[r²SCAN+rVV10] cesium bismuth selenide (Cs₂Bi₄Se₇) (#11), neutral selenium vacancy (V_Se), Se-rich growth conditions: formation energy E_f = 1.95 eV
[DFT-HSE06] tin oxide (SnO) (#31): calculated minimum direct band gap = 2.77 eV, calculated SOC-corrected band gap = 2.00 eV [lab value: SnO (P4/nmm): smallest direct gap = 2.27 eV, band gap = 0.7 eV]
[r²SCAN+U] monoclinic FeO₆Sr₂W (010) surface: adsorption energy of atomic hydrogen on a surface anion = 0.11 eV
[DFT-r2SCAN] scandium zirconium antimonide (ScZrSb) (#129), (001) surface plane: work function Φ = 2.75 eV
[r²SCAN+D4] As₃Se₂Te (#164): calculated bandgap energy = 0.00 eV
[r²SCAN+rVV10] TbRhCd₂ intermetallic (#63): Wulff shape elongation = 1.09, Wulff shape flatness = 1.04, weighted surface energy of the Wulff shape = 1.30 J/m^2, E_f of a 5 nm nanoparticle = -0.305 eV/atom
[DFT-r2SCAN] silver palladium platinum sulfide (AgPd₂PtS₄) (#84), (110) surface plane: γ_surf = 0.77 J/m^2
[DFT-r2SCAN] Mg3HfCu8 (R3m): magnetic moment = 0.00 μB/atom
[DFT-r2SCAN] GdPd2In (Fm-3m): magnetic moment = 0.00 μB/atom
[DFT-r2SCAN] titanium nitride (Ti₆N) (#162): density = 4.65 g cm⁻³, E_compound − E_competing phases = 22 meV/atom, crystal binding energy relative to isolated atoms = 5.30 eV/atom, Fermi-level density of states = 0.75 per eV per atom
[DFT-r2SCAN] B27 CuY: E_f = -0.24 eV/atom [lab value: CuY (Pm-3m): formation enthalpy = -39 kJ/mol]
[DFT-r2SCAN] Ga₂SSi (#115): calculated bandgap energy = 0.62 eV
[DFT-r2SCAN] SrLa₄Sn₁₅ intermetallic (#123), spin polarization neglected: E_f = -0.52 eV/atom
[r²SCAN+rVV10] Ag₂HgSe₃SiTe (110) surface (#8): γ_surf = 0.37 J/m^2
[r²SCAN+rVV10] mercury cadmium zinc telluride (Hg₂Cd₂ZnTe₅) (#5): magnetic moment = 0.00 μB/atom
[DFT-r2SCAN] Sc₂Mg₂Zr intermetallic (#139): density = 3.25 g cm⁻³, E_compound − E_competing phases = 2 meV/atom, crystal binding energy relative to isolated atoms = 3.48 eV/atom, Fermi-level density of states = 0.77 per eV per atom
[r²SCAN+rVV10] Cu₂Se₂SnTe₂Zn (#1), spin polarization neglected: calculated minimum direct band gap = 0.20 eV
[DFT-r2SCAN] cubic inverse perovskite Ba₃NSb: density = 5.43 g cm⁻³, E_compound − E_competing phases = 60 meV/atom, crystal binding energy relative to isolated atoms = 3.72 eV/atom
[DFT-r2SCAN] RuRh₂ intermetallic (#139): shear modulus G = 185 GPa, modulus of elasticity in tension = 459 GPa
[r²SCAN+D4] As₂Se₆Te (111̄) surface (#12): γ_surf = 0.20 J/m^2
[DFT-r2SCAN] monazite-type AsBiO₄: cell volume per atom = 13.5 Å³/atom [lab value: volume = 13.35 Å³/atom (diffraction)]
[DFT-PBEsol] Sr2Ag6In (P-3m1): E_f = -0.22 eV/atom
[optB86b-vdW] potassium mercury oxide (K₂HgO₂) (#139): cell volume per atom = 21.1 Å³/atom [lab value: volume = 21.42 Å³/atom (diffraction)]
[DFT-r2SCAN] LaSi2 (P6/mmm), (11-22) surface: γ_surf = 0.75 J/m^2